| formula | space group | functional | remark | result | experiment |
|---|---|---|---|---|---|
| Be2Al2S5 | C2 | PBEsol, harmonic | - | lowest zone-centre optic phonon wavenumber calculated with PBEsol (negative when imaginary) 149 cm⁻¹; PBEsol maximum zone-center phonon frequency without the nonanalytic term 590 cm⁻¹; lowest phonon frequency at cell-doubling q-points (PBEsol, negative if imaginary) 89 cm⁻¹; upper edge of the PBEsol phonon spectrum 622 cm⁻¹; average phonon wavenumber in GGA-PBEsol 328 cm⁻¹; ratio of upper to lower edge frequency of the lowest phonon band gap (PBEsol, 1 if no gap) 1.12 | - |
| Na3NbO4 (sodium orthoniobate) | R3m | r2SCAN | - | heat of formation -2.30 eV atom⁻¹ | - |
| Sr2Mg(BO3)2 | R-3m | r2SCAN | - | calculated band-gap energy 5.19 eV | Sr2Mg(BO3)2 (C2/m): optical gap = 7.21 eV (single crystal, UV cut-off edge in transmission) |
| ScAlC | Cmcm | r2SCAN | - | theoretical density 3.27 g/cm3; energy relative to the most stable decomposition products -1 meV per atom; atomisation energy per atom 5.68 eV atom⁻¹; DOS(EF) 0.12 per eV per atom | - |
| La2Ni2I | P63/mmc | r2SCAN | - | theoretical density 6.62 g/cm3; energy relative to the most stable decomposition products 11 meV per atom; atomisation energy per atom 4.46 eV atom⁻¹; DOS(EF) 0.83 per eV per atom | - |
| CaPdAs | P-62m | PET-OMAD, Reuss's bound at 300 K (on a structure that the potential relaxed and DFT didn't) | - | MLIP-predicted bulk modulus (Reuss average) at 300 K 81 GPa | - |
| BaTaS3 | P6_3/mmc | r2SCAN | - | absorption length at 30.4 nm (TDDFT) 37.7 nm; absorption length at 58.4 nm (TDDFT) 6.9 nm; R(30.4 nm) from TDDFT 0.31 %; R(58.4 nm) from TDDFT 21.8 %; ratio of the absorption depth at 30.4 nm to that at 58.4 nm 5.5 | - |
| WMo4Te4Se6 | Cm | PBEsol | without LO-TO splitting | ω_max(Γ) 337 cm⁻¹ | - |